Computed values

ε-Ni₃N, ε_biax = -1% in the (0001) plane
functional: DFT-PBE
computed band gap: 0.00 eV

Sb2Se3, sheet, on the lattice of Sb2S3
functional: HSE03
computed smallest direct gap: 1.389 eV

rutile SnO₂ in P4₂/mnm, ε_biax = +1.5% in the (110) plane
functional: DFT-PBEsol
volume: 12.5 Å³/atom
measured: unstrained SnO2 (P42/mnm): volume 11.91 Å³/atom (diffraction)

NiCo₅ in P2/m, ε_biax = -1.5% in the (001) plane
functional: DFT-PBEsol
remark: doubtful
energy relative to the unstrained cell: 8.236 meV/atom